Calculated properties

crystal  symmetry  functional  orientation-averaged shear modulus G [GPa]  Young's modulus (isotropic average) [GPa]  isotropic Poisson ratio ν  stiffness matrix element C11 [GPa]  stiffness matrix element C12 [GPa]  stiffness matrix element C13 [GPa]  experiment
Cs$_{2}$AgBiCl$_{6}$ double perovskite  Fm$\bar{3}$m, No. 225  PBE+D3  9.58  25.7  0.342  43.6  18.9  18.9  C11 = 42.8 GPa (single crystal, 293 K, Brillouin light scattering), C12 = 21.2 GPa (single crystal, 293 K, Brillouin light scattering)